Simulation summary

| crystal | space group | system | theory | remark | result | measured |
|---|---|---|---|---|---|---|
| theta-alumina | - | -2% isotropic strain within the (001) plane | r2SCAN+D4 | - | calculated E$_{g}$ 5.77 eV | unstrained Al2O3 (θ, C2/m): band gap 7.4 eV |
| manganese (Mn) | R$\bar{3}$m | pressurized to 15 GPa | rev-vdW-DF2 | - | volume 10.0 Å3/atom | Mn (I-43m) at ambient pressure: volume 12.21 Å³/atom (298 K, diffraction) |
| W2Se3Te | P3m1 | -3% biaxial strain in the (0001) plane | r2SCAN+rVV10 | - | strain perpendicular to the (0001) plane 1.437 % | - |
| Rb2AsBr5 | I4mm, #107 | - | r2SCAN+D4 | without LO-TO splitting | top zone-centre optical mode 282 cm-1 | - |
| Ta$_{4}$Si$_{2}$CN | P$\bar{3}$m1 | - | PBEsol | - | volume 13.4 Å3/atom | - |
| Mo$_{3}$Ta$_{2}$Nb | Amm2 | - | HSE06 | - | volume 16.5 Å3/atom | - |
| NiSnO3 | R3c | - | r²SCAN | not the ground state | volume 11.0 Å3/atom | - |
| Zn$_{3}$MgSeTe$_{2}$S | Pm | - | HISS | - | average electron effective mass 0.18 m_e | - |
| SrP$_{3}$ | C2/m | - | HSE06 | - | ρ$_{calc}$ 3.341 g cm⁻³; mean nearest-neighbour (NN) spacing 2.409 angstrom; cell length a 11.39 angstrom; b-axis lattice constant 7.527 angstrom; lattice parameter c 4.555 angstrom; interaxial angle β in the conventional cell 113.3 deg | a = 9.199 Å (quoted crystal data, on the paper's own axes) |
| Nb$_{2}$Lu$_{2}$S$_{3}$O$_{5}$ | P1 | - | PBEsol | - | average electron effective mass 1.39 m_e | - |
| rock-salt tin telluride | - | -1% isotropic strain within the (111) plane | PBEsol+SOC | - | volume 30.7 Å3/atom | unstrained SnTe (Fm-3m): volume 31.45 Å³/atom (diffraction) |
| ilmenite-type VCuO$_{3}$ | R$\bar{3}$ | - | HSE06 | - | calculated E$_{g}$ 1.73 eV | - |
| SnHfO$_{4}$ | I4$_{1}$/amd | - | r²SCAN | - | volume 13.0 Å3/atom | - |
| AlWTaTi | P4mm | - | LDA | - | calculated E$_{g}$ 0.00 eV | - |
| RhBaO$_{6}$I | P312 | - | r²SCAN | - | volume 15.3 Å3/atom | - |
| MgAs$_{2}$O$_{6}$ | P$\bar{3}$1m | - | G0W0+BSE | - | refractive index n at 589 nm with electron-hole interaction 1.857 | - |
| CsCN | Pmmn | - | LDA | doubtful | average electron effective mass 0.91 m_e | - |
| ordered CdSe$_{0.5}$S$_{0.5}$ | C2/m | - | PBEsol | - | E$_{f}$ -0.51 eV atom⁻¹ | - |
| K$_{3}$Cs$_{2}$ClI$_{4}$ | Immm | - | PBEsol | doubtful: the cell and its end members may not have kept one structure | mixing energy relative to Cs$_{5}$ClI$_{4}$ and K$_{5}$ClI$_{4}$ in the Immm structure 12.44 meV/atom | - |
| RuYSi | P$\bar{6}$m2 | - | HSE12s+SOC | - | calculated E$_{g}$ 0.00 eV | - |
| In$_{2}$BiSbTe$_{6}$ | Pm | +3% isotropic strain within the (001) plane | r2SCAN+D3(BJ) | - | longest In bond length in the first coordination shell 3.215 angstrom; strain perpendicular to the (001) plane -3.548 % | - |
| Zr3Sc3Ru2Pd4 | I4/mmm | - | TM | - | volume 17.6 Å3/atom | - |
| Al$_{4}$Pt$_{2}$Co | R$\bar{3}$m | - | HSE06 | - | lowest zone-center optical phonon frequency (negative if imaginary) 89.05 cm-1 | - |
| RhTiSc | P4/nmm | at the lattice parameters of ScTiCu | HISS | - | calculated E$_{g}$ 0.00 eV | - |
| Al$_{2}$La$_{2}$Se$_{3}$S | Pm | - | PBEsol | doubtful | m$_{h}$* (harmonic average over directions) 0.695 m_e | - |
| NiRhWV | Pmmm | - | MACE-MPA-0 (machine-learned potential) | - | volume 13.5 Å3/atom | - |
| CdMgSTe | P3m1 | -0.5% [0001] uniaxial strain | r²SCAN | - | volume 29.1 Å3/atom | - |
| GaCu$_{2}$Zr | Fm$\bar{3}$m | - | optB88-vdW | - | DOS near E$_{F}$ (about ±0.2 eV) 0.307 states/eV per atom; average v$_{F}$ 7.292 10⁵ m/s | - |
| SnPbSSe | R3m | - | GLLB-SC | - | calculated minimum direct band gap 0.248 eV | - |
| wurtzite ZnO | P63mc | +0.8% biaxial strain in the (11-20) plane | PET-OMAD-S (machine-learned potential) | - | volume 11.9 Å3/atom | unstrained ZnO (P63mc): volume 11.90 Å³/atom (298 K, diffraction) |
| boron arsenide (BAs) | Fm$\bar{3}$m | - | PBEsol | - | calculated E$_{g}$ 0.00 eV | BAs (zincblende, F-43m): band gap 1.82 eV |
| Zn$_{2}$SeCl$_{2}$ | P$\bar{3}$m1 | - | HSE06+D3 | - | volume 20.9 Å3/atom | - |